Simulation summary

Ta2O5 (Cmmm, No. 65) by RPBE => computed smallest direct gap 2.750 eV [measured: Ta2O5 (Amm2): band gap 4.0 eV (powder, diffuse reflectance)]
InGaPSb (P2221, No. 17), in the InGaAsSb lattice by GGA-PBE (remark: without LO-TO splitting) => top optical phonon 265 cm⁻¹
Mg2PCl (R3m) by PBE+D3(BJ) => volume 24 Å³ per atom
ordered Ca0.75Sr0.25 (Pm-3m, No. 221) by GGA-PBEsol => bulk modulus 16 GPa